DFT results

When PtSSe3Ti (space group P3m1) is calculated with rVV10, the formation energy is -0.7 eV atom⁻¹. When SiSn (space group R-3m) (-1% uniaxial strain along [0001]) is calculated with GFN1-xTB (tight binding), the average volume per atom is 26 A^3/atom. When ClK2NaO (space group P4/mbm) is calculated with LDA, the average volume per atom is 22 A^3/atom. We ran GGA-PBEsol on Al3As5Ga2 (space group Imm2) and found that its frequency of the lowest Γ-point optical mode (negative values denote imaginary frequencies) is 62.55 cm⁻¹. When BeMg3STe3 (space group R3m) is calculated with r²SCAN, the ρ_calc is 3.704 g cm⁻³, the ⟨d_NN⟩ is 2.429 Å, the a-axis lattice constant is 8.637 Å, the lattice parameter c is 10.34 Å and the avg. NN distance at the Be site (4 neighbors) is 2.422 Å. When Li3S3TaTe (space group R3m) is calculated with LDA, the hole effective mass m_h* harmonically averaged over directions is 1.755 m0, the G_Hill is 4.87 GPa, the Hill Young's modulus E_H is 12.70 GPa, the single-crystal elastic constant C11 is 19.50 GPa and the single-crystal elastic constant C12 is 6.14 GPa. We ran G0W0+BSE on AlNbO4 (space group P2/c) and found that its electron–hole binding energy of the lowest direct excitonic state is 0.690 eV, its lowest bright exciton energy is 4.503 eV and its refractive index at λ = 589 nm from the Bethe–Salpeter equation is 2.273. We ran EAM (force field) on chi-Co3W (biaxial ε_∥ = -1%, (0001) plane) and found that its frequency of the lowest Γ-point optical mode (negative values denote imaginary frequencies) is -88.35 cm⁻¹. We ran r²SCAN on Ag2Pt5 (space group I4/mmm) (remark: without LO-TO splitting) and found that its highest phonon wavenumber at q = 0 (without LO–TO splitting) is 183 cm⁻¹. We ran GGA-PBEsol on Mo4S7Te (space group R3m) (remark: without LO-TO splitting) and found that its highest phonon wavenumber at q = 0 (without LO–TO splitting) is 441 cm⁻¹. We ran r2SCAN+D3(BJ) on MoS4Zr (space group Pm) (biaxial ε_∥ = +3%, (001) plane) and found that its frequency of the lowest Γ-point optical mode (negative values denote imaginary frequencies) is 105.2 cm⁻¹. When SrLaNO (space group R3m) is calculated with MACE-MPA-0+D3(BJ) (machine-learned potential), the average volume per atom is 18 A^3/atom. When InOSe2Y (space group P4/nmm) is calculated with MACE-MPA-0 (machine-learned potential), the compression modulus is 67 GPa. In the lab, AsGaO4 (P3121) shows a volume of 13.61 Å³/atom (173 K, diffraction). We ran GGA-PBEsol on AsGaO4 (space group C222_1) and found that its average volume per atom is 15 A^3/atom. When Cu3V (space group Pm-3m) is calculated with GGA-PBEsol, the frequency of the lowest Γ-point optical mode (negative values denote imaginary frequencies) is 168.2 cm⁻¹. When CdCu2SSe3Si (space group Cm) (uniaxial ε_[100] = +1.6%, ε_⊥ = 0) is calculated with PET-MAD-S 1.6+D3(BJ) (machine-learned potential), the frequency of the lowest Γ-point optical mode (negative values denote imaginary frequencies) is 45.44 cm⁻¹. We ran r²SCAN on O4SnZr (space group I-4m2) (biaxial ε_∥ = +1.6%, (001) plane) and found that its a-axis lattice constant is 4.037 Å, its lattice parameter c is 10.54 Å, its ρ_calc is 5.297 g cm⁻³, its ⟨d_NN⟩ is 2.082 Å, its shortest Zr–neighbor distance in the first coordination shell is 2.091 Å and its distance from zirconium to the furthest atom in its first coordination sphere is 2.156 Å. When ScTa3Zr2 (space group P-62m) is calculated with r2SCAN+SOC, the average volume per atom is 20 A^3/atom. When CsKTe (space group F-43m) is calculated with GGA-PBEsol, the ε(0) is 7. We ran r²SCAN on InPt3 (space group P6_3/mmc) and found that its ρ(300 K) is 38 μΩ-cm. When Hg4ZnSTe4 (space group Cm) is calculated with r²SCAN, the formation energy is -0.3 eV atom⁻¹. When Al2InN4Sc (space group R-3m) is calculated with PET-OMat-S+D3(BJ) (machine-learned potential) (remark: without LO-TO splitting), the highest phonon wavenumber at q = 0 (without LO–TO splitting) is 716 cm⁻¹. We ran r²SCAN on Al3GaN5Sc (space group P1) (remark: doubtful) and found that its electron effective mass m* is 0.72 m0. When GeN2OTi (space group Cc) is calculated with r²SCAN, the formation energy is -1.3 eV atom⁻¹.